Simulation summary

When GeSn₁₁ (P31m) is calculated with r2SCAN meta-GGA, the V/N is 34.2 Å³ per atom.
We ran PET-MAD-S 1.6+D3(BJ) (machine-learned potential) on InGeTe₃ (R3̄) (under biaxial strain of -3% in the (0001) plane) and found that its V/N is 29.9 Å³ per atom.
When HfZr₂S₃Se₃ (R3) is calculated with rev-vdW-DF2, the V/N is 23.6 Å³ per atom.
When NaBe2Zn2P3 (R3m) (R3m order with 50% unlike pairs) is calculated with HSE06 hybrid DFT, the V/N is 16.7 Å³ per atom.
When MgTi₂O₄ (Fd3̄m) (under biaxial strain of -3.6% in the (111) plane) is calculated with GFN1-xTB (tight binding), the V/N is 8.8 Å³ per atom.
In the lab, Nb3Ir (Pm-3n) shows a volume of 16.89 Å³/atom (diffraction). When A15 Nb₃Ir is calculated with LAK, the V/N is 17.6 Å³ per atom.
We ran MACE-MPA-0 (machine-learned potential) on Ir₅NiSi₆ (C2/m) and found that its V/N is 13.7 Å³ per atom.
When Rb₂ZrBr₅Cl (I4mm) is calculated with HSE06 hybrid DFT, the V/N is 35.3 Å³ per atom.